Calculated properties

| crystal | space group | system | functional | atomic volume [Å^3/atom] | lab value |
|---|---|---|---|---|---|
| hcp magnesium metal | P6_3/mmc | +4.5% equibiaxial strain in (10-10) | EAM (force field) | 24.1 | unstrained Mg (P63/mmc): volume = 23.24 Å³/atom (diffraction) |
| AsB2Sb | P-4m2 | +2% equibiaxial strain in (100) | DFT (PBEsol) | 16.2 | - |
| β-LiAl | Fd-3m | -1% uniaxial strain along [110] | PBE+D3(BJ) | 15.1 | - |
| hcp zirconium | - | at 4.5 GPa | PET-OMAD-S (machine-learned potential) | 21.4 | Zr (P63/mmc) at ambient pressure: volume = 23.28 Å³/atom (diffraction) |
| B2 MgAg | Pm-3m | - | MS2 | 17.8 | volume = 18.00 Å³/atom (diffraction) |
| C2TaZr | P4/mmm | superlattice with a 1 + 1 repeat | r2SCAN meta-GGA | 12.0 | - |
| half-Heusler MgNiBi | F-43m | - | r2SCAN meta-GGA | 19.9 | - |
| AlGa2N3 | I-4m2 | -0.5% equibiaxial strain in (001) | PET-MAD-S 1.6 (machine-learned potential) | 11.0 | - |
| rock-salt CaO | Fm-3m | at 5 GPa | PBE+D3(BJ) | 13.1 | CaO (Fm-3m) at ambient pressure: volume = 13.97 Å³/atom (293 K, diffraction) |
| perovskite CMgNi3 | - | -3.6% equibiaxial strain in (001) | PW91 | 10.6 | - |
| CHfTa | R3m | - | DFT (PBEsol) | 14.7 | - |
| KAu2 | P6/mmm | - | PBE+D3 | 26.9 | KAu2 (P63/mmc): volume = 22.34 Å³/atom (diffraction) |
| OsO2 | P42/mnm | - | DFT-LDA | 10.3 | volume = 10.75 Å³/atom (diffraction) |
| α-cristobalite SiO2 | P41212 | - | DFT (PBE) | 15.2 | volume = 14.11 Å³/atom (10 K, diffraction) |
| ordered Sc0.25Al0.5Ga0.25N | R-3m | - | PET-OMAD-S+D3(BJ) (machine-learned potential) | 9.1 | - |
| cubic boron monoarsenide | - | +2.4% equibiaxial strain in (111) | PBE+D2 | 14.2 | unstrained BAs (F-43m): volume = 13.63 Å³/atom (diffraction) |